Benchmark for PrCo9Si4 (I4/mcm)

Lattice constant a. Calculations give 7.745 Å with DFT (PBE). Experiment gives 7.789 Å (tetragonal derivative of NaZn13 type, x-ray diffraction).

Lattice constant c. Calculations give 11.48 Å with DFT (PBE). Experiment gives 11.513 Å (tetragonal derivative of NaZn13 type, x-ray diffraction).